DFT results

crystal; space group; method; volume [Å³/atom]; measured
GeSb2Se4; R3m; r2SCAN+rVV10; 25.9; -
IrLa3Br3; I4132; r2SCAN+rVV10; 31.7; volume = 32.22 Å³/atom (293 K, diffraction)
Bi6InMg7; R3; r2SCAN+rVV10; 30.0; -
TaO2 (tantalum dioxide); I41/amd; r2SCAN; 11.7; TaO2 (I41/a): volume = 11.31 Å³/atom (diffraction)
Nb2Se2S; P21/m; r2SCAN; 19.9; -
C14H12CuN6NiO2; C2/c; r2SCAN+rVV10; 10.2; -
Pd8BaP2; C2/m; r2SCAN; 16.7; -
C5H3BrOS; P21/c; r2SCAN+rVV10; 13.2; volume = 13.64 Å³/atom (100 K, diffraction)
SnPt2LaP; P4/nmm; r2SCAN; 20.5; -
CuInGa5; P4/mmm; r2SCAN; 18.5; -
Mn3Ge; Pm-3n; r2SCAN; 14.0; -
TiO2 (titanium dioxide); P3121; r2SCAN; 18.0; TiO2 (P42/mnm): volume = 10.38 Å³/atom (diffraction)
AgLiKI3; P21/m; r2SCAN+rVV10; 33.9; -
NpI4O12; P42/n; r2SCAN+rVV10; 14.9; volume = 15.23 Å³/atom (193 K, diffraction)
MnLiH4P4O14; P-1; r2SCAN+U+rVV10; 10.4; -
GaCoBrCl4; P-1; r2SCAN+U+rVV10; 26.4; -
Au4CuCa; C2/m; r2SCAN; 18.8; -
C16H22Fe3N2O20P4; P-1; r2SCAN+rVV10; 9.7; volume = 10.16 Å³/atom (295 K, diffraction)
SrMgZn; P-62m; r2SCAN; 27.8; -
Ga5Cu2Y4; P2/m; r2SCAN; 20.6; -
GaMgY; P63/mmc; r2SCAN; 22.1; GaMgY (P-62m): volume = 22.47 Å³/atom (293 K, diffraction)
C11H15N5O3; P-1; r2SCAN+rVV10; 8.8; -
UBe13 (uranium beryllide); Fm-3c; r2SCAN; 9.6; volume = 9.67 Å³/atom (diffraction)
Al18V2Mg3; Fd-3m; r2SCAN; 16.5; -